Calculated properties

Task: estimate the MACE-MPA-0 (machine-learned potential) result for trigonal K2GeF6.
Answer: volume 15.2 Å³/atom
Experimentally, it has a volume of 14.13 Å³/atom (diffraction).

Task: estimate the EAM (force field) result for intermetallic Al2Ti (Immm) (remark: doubtful: it relaxed to a cell whose proportions differ from the given one's by over 8%).
Answer: volume 17.3 Å³/atom
Experiment gives Al2Ti (Cmmm) a volume of 16.09 Å³/atom (diffraction).

Task: estimate the PET-OMat-S (machine-learned potential) result for orthorhombic Na2CrO4 (Cmcm) (remark: without LO-TO splitting).
Answer: top optical phonon 935 cm-1

Q: What does PBE+rVV10L give for SrGaGeH (P3m1) (+1% biaxial strain in the (10-10) plane)?
A: The calculated smallest direct gap is 0.260 eV.

Q: What does PET-OMat-S (machine-learned potential) give for rock-salt HgTe (Fm-3m)?
A: The shear modulus (Hill average) is 18.84 GPa, the Young's modulus (Hill average) is 50.37 GPa, the elastic constant C11 is 84.95 GPa, the elastic constant C12 is 34.74 GPa, the elastic constant C44 is 15.52 GPa and the Poisson's ratio (Hill average) is 0.337.
As measured, HgTe (F-43m) has a shear modulus of 14.6 GPa (290 K, Hill average from single-crystal stiffnesses), a Young's modulus of 39.4 GPa (290 K, Hill average from single-crystal stiffnesses) and a Poisson's ratio of 0.35 (290 K, Hill average from single-crystal stiffnesses).

Task: estimate the HSE03 result for 4H-SiC (P63mc) (-2% uniaxial strain along [11-20]).
Answer: calculated smallest direct gap 4.015 eV
When unstrained SiC (cubic, F-43m) is measured, the smallest direct gap is 6.0 eV (300 K).

Q: What does DFT-LDA give for WAs2O7 (P21/c)?
A: The mean electron mass is 1.13 m_e.

Task: estimate the DFT-LDA result for tantalum tungsten molybdenum selenide (Ta2WMoSe8) (Pmm2) (biaxially strained by +2.4% in the (010) plane).
Answer: energy relative to the unstrained cell 13.97 meV/atom and mean in-plane stress, positive in tension 4.517 GPa

Q: What does PET-MAD-S 1.6+D3(BJ) (machine-learned potential) give for In4Te2SeS (P3m1) (biaxially strained by +1.5% in the (0001) plane)?
A: The energy relative to the unstrained cell is 3.092 meV/atom and the mean in-plane stress, positive in tension is 1.028 GPa.

Task: estimate the GGA-PBEsol result for intermetallic NaAg (Fd-3m).
Answer: density of states within about 0.2 eV of the Fermi level 0.302 states/eV per atom and mean Fermi velocity 8.992 10⁵ m/s

Q: What does PBE+D3(BJ) give for KF (Fm-3m) (+1.2% biaxial strain in the (111) plane)?
A: The calculated smallest direct gap is 6.112 eV.
Measurements on unstrained KF (Fm-3m) find a band gap of 10.9 eV.

Q: What does GGA-PBEsol give for intermetallic ErNi4Ag (F-43m) (biaxially strained by -0.5% in the (001) plane)?
A: The calculated band gap is 0.00 eV.

Q: What does GGA-PBE give for Mn3CuZn4 (Im-3m) (-3% biaxial strain in the (111) plane)?
A: The net moment is 0.00 μB/atom.

Task: estimate the GGA-PBEsol result for intermetallic CoCuAl2 (P4/mmm).
Answer: resistivity times mean free path, ρλ (mean over directions) 8.932 10⁻¹⁶ Ω m², resistivity times mean free path, ρλ (in the basal plane) 7.797 10⁻¹⁶ Ω m², resistivity times mean free path, ρλ (along c) 12.60 10⁻¹⁶ Ω m², Poisson's ratio (Hill average) 0.307, longitudinal speed of sound in a polycrystal 6.511 km/s and transverse speed of sound in a polycrystal 3.434 km/s

Q: What does PBE+D3(BJ) give for rock-salt AlAs (Fm-3m)?
A: The volume is 18.0 Å³/atom.
Experiment gives AlAs (F-43m) a volume of 22.67 Å³/atom (diffraction).

Task: estimate the PET-OMat-S (machine-learned potential) result for VGeSi (F222) (remark: without LO-TO splitting).
Answer: top optical phonon 396 cm-1

Q: What does r²SCAN give for Zr5CrN6 (Pmmm) (remark: doubtful: it includes the strain energy of another functional's geometry)?
A: The energy of formation is -1.76 eV/atom.

Task: estimate the GGA-PBEsol result for iron nickel boride (Fe3NiB4) (Imm2) ([001] axis strained uniaxially by -2%).
Answer: volume 7.7 Å³/atom

Task: estimate the GGA-PBE result for manganese platinum cobalt antimonide (Mn3PtCo2Sb3) (P3m1).
Answer: net moment 1.12 μB/atom

Task: estimate the CHGNet 0.3.0 (machine-learned potential) result for KScTi2O6 (I-42m) (at 3 GPa).
Answer: volume 11.1 Å³/atom

Q: What does PBE+D3(BJ) give for tungsten molybdenum sulfide (WMoS4) (P-6m2) ([11-20] axis strained uniaxially by -1.2%)?
A: The static permittivity is 12.2.

Q: What does PET-MAD-S 1.6 (machine-learned potential) give for Sr2Y2CP2 (P-6m2) ([1-100] axis strained uniaxially by -1.5%)?
A: The energy relative to the unstrained cell is 1.093 meV/atom and the uniaxial stress, positive in tension is -0.856 GPa.

Task: estimate the PET-MAD-S 1.6 (machine-learned potential) result for YPb3 (Pm-3m).
Answer: volume 28.8 Å³/atom
In the lab, it shows a volume of 28.05 Å³/atom (diffraction).

Task: estimate the PBEsol+U result for cadmium aluminum oxide (Cd2AlO4) (Fd-3m) (remark: doubtful).
Answer: density of states within about 0.4 eV of the Fermi level 0.584 states/eV per atom